DFT results

crystal & space group & case & theory & remark & result & experiment \\
\hline
trigonal Ba$_{2}$Cu & P$\bar{3}$m1 & - & GGA-PBEsol & - & cell volume per atom 44.9 Å³/atom & - \\
monoclinic KAl$_{2}$NbO$_{6}$ & C2/m & - & vdW-DF3-opt1 & doubtful & hole effective mass (harmonic mean over directions) 1.654 m₀ & - \\
monoclinic NbAs$_{2}$ & C2/m & +3% biaxial strain in the (100) plane & rev-vdW-DF2 & without LO-TO splitting & ω$_{max}$(Γ) 270 cm-1 & unstrained NbAs2 (monoclinic, C2/m): highest zone-centre phonon 300 cm⁻¹ (single crystal, 10 K, polarized Raman scattering) \\
orthorhombic Zn$_{2}$Al$_{2}$O$_{5}$ & Ima2 & - & GGA-PBEsol & - & lowest Γ-point phonon frequency excluding acoustic modes (imaginary reported as negative) -76.06 cm-1; mean high-frequency relative permittivity 3.997; static refractive index n(0) averaged over directions 1.999 & - \\